DFT results

compound; symmetry; method; result; observed
K2Hg2O2(O2); Cmmm; r²SCAN; "mass per unit volume 6.31 g/cm^3; E_hull (compound itself excluded from the hull) 75 meV per atom; E_coh per atom 2.54 eV atom⁻¹"; -
SnGeO; P2_1/m; r²SCAN+rVV10; cell volume per atom 19 A^3/atom; -
CuBS2; P-4m2; HSE; theoretical band gap E_g 1.7 eV; CuBS2 (I-42d): optical gap = 3.61 eV (at an unstated temperature, by diffuse reflectance, on a powder)
GaZrO4; P-1; r²SCAN; "largest atomic magnetic moment 0.50 Bohr magnetons; saturation magnetic polarisation J_s 0.00 T; FM stabilisation energy against the most favourable competing order -53 meV per magnetic atom"; -
Ra2SiO4; Pnma; r²SCAN; "exothermicity of the reaction with ice 0.07 eV per molecule; first-step gravimetric water uptake from ice, relative to the starting solid 13.2 %"; -
Al4Si4C7; R-3m; HSE; theoretical direct gap E_g^dir 2.38 eV; -
chalcopyrite-type CuPN2; -; derived from r²SCAN and from AFQMC on cohesion (with the RPA's size correction); cohesive energy per unit volume (AFQMC) 0.47 eV/Å³; -
MoPO4; Cmcm; r²SCAN+U; cell volume per atom 12 A^3/atom; -